Computed values

| Compound | Space group | System | experiment | Functional | Remark | Result |
|---|---|---|---|---|---|---|
| SrMnPb₂ | P4/nmm | - | - | PET-OMat-S (machine-learned potential) | without LO-TO splitting | top optical phonon 166 cm-1 |
| CsTiICl₂ | P4/mmm | -2.25% [100] uniaxial strain | - | PET-OMat-S (machine-learned potential) | - | energy relative to the unstrained cell 1.208 meV/atom; uniaxial stress, positive in tension -0.620 GPa |
| Au₂Zn | Fd3̄m | in the unit cell of Au₂Pb | - | WC | - | density of states within about 0.2 eV of the Fermi level 0.311 states/eV per atom |
| MoSiC2 | P63mc | +2% biaxial strain in the (0001) plane | - | r2SCAN+D3(BJ) | - | lowest optical phonon at the zone centre (negative if imaginary) 87.33 cm⁻¹ |
| gallium monoarsenide | - | (110)-plane biaxial strain: +0.75% | unstrained GaAs (F-43m): volume 22.59 Å³/atom (diffraction) | bond-order (force field) | - | volume 22.9 Å³/atom |
| PdNiSi2 | Pmc21 | +3% biaxial strain in the (100) plane | - | MACE-MPA-0 (machine-learned potential) | - | energy relative to the unstrained cell 11.80 meV/atom; mean in-plane stress, positive in tension 4.682 GPa |
| NbSTe | P3m1 | - | - | PBE+D3(BJ) | - | density 6.402 g/cm³; mean distance to the nearest neighbour 2.601 Å; lattice constant a 3.441 Å; lattice constant c 25.56 Å; mean distance from the Nb site to its 6 nearest neighbours 2.632 Å |
| IrCuAl4 | I422 | - | - | PET-OMat-S (machine-learned potential) | without LO-TO splitting | top optical phonon 329 cm-1 |
| PtNiSi2 | Pmc21 | +0.8% biaxial strain in the (010) plane | - | DFT (PBE) | - | lattice constant a 3.528 Å; lattice constant b 11.62 Å; lattice constant c 5.445 Å; density 9.226 g/cm³; mean distance to the nearest neighbour 2.360 Å; shortest distance from Ni to its first shell of neighbours 2.333 Å |
| Ru2Si | P63/mmc | at 3 GPa | - | MACE-MPA-0 (machine-learned potential) | - | volume 13.1 Å³/atom |
| ordered Sn₀.₂Si₀.₈C | R3m | +1.5% [112̄0] uniaxial strain | - | GFN1-xTB (tight binding) | - | hole mass (harmonic mean over directions) 1.138 m_e; energy relative to the unstrained cell 2.760 meV/atom; uniaxial stress, positive in tension 5.026 GPa |
| Si2N2O | Cmc21 | - | - | DFT (PBEsol) | - | mean electron mass 0.63 m_e |
| B2 VRu | Pm-3m | -2% biaxial strain in the (001) plane | unstrained VRu (Pm-3m): volume 13.50 Å³/atom (diffraction) | SevenNet-l3i5 (machine-learned potential) | - | volume 13.5 Å³/atom |
| wurtzite aluminium antimonide | P6₃mc | (0001)-plane biaxial strain: +2.25% | - | DFT-LDA | - | lowest optical phonon at the zone centre (negative if imaginary) 45.24 cm⁻¹ |
| strontium zirconium selenide | P6₃/mmc | - | - | SCAN | - | theoretical band gap 0.00 eV |
| cadmium dichloride | R3̄m | - | a = 3.845, c = 17.457 Å (CdCl2 type), density 4.05 g/cm³ (hexagonal) | r2SCAN+D3(BJ) | - | lattice constant a 3.841 Å; lattice constant c 17.38 Å; density 4.112 g/cm³; mean distance to the nearest neighbour 2.642 Å; shortest distance from Cd to its first shell of neighbours 2.642 Å; longest distance from Cd to its first shell of neighbours 2.642 Å |
| NiBr2 | - | sheet | - | DFT-LDA | - | largest spin moment on one atom 1.284 μB |
| Li₅Cr₂Fe₅O₁₂ | C2 | - | - | PBE+U | - | lattice constant a 5.182 Å; lattice constant b 8.972 Å; lattice constant c 9.994 Å; β of the conventional cell 99.10 ° |
| Y₂CoAsO₇ | Imma | - | - | PBE+U | - | lattice constant a 6.979 Å; lattice constant b 7.245 Å; lattice constant c 10.06 Å |
| Nb₅CrRu₁₀B₄ | P4/m | - | - | DFT (PBE) | - | largest spin moment on one atom 1.630 μB |
| CsW₂N₆ | Fd3̄m | - | - | DFT (PBEsol) | - | theoretical band gap 0.00 eV |
| NiCu2 | Fm-3m | - | - | MACE-MPA-0 (machine-learned potential) | - | bulk modulus 98 GPa |
| Ca₃CTe | Pm3̄m | -1.5% [001] uniaxial strain | - | TPSS | - | energy relative to the unstrained cell 1.711 meV/atom; uniaxial stress, positive in tension -1.427 GPa |
| Zr3Al3C5 | P63/mmc | - | - | DFT (PBEsol) | - | volume 12.0 Å³/atom |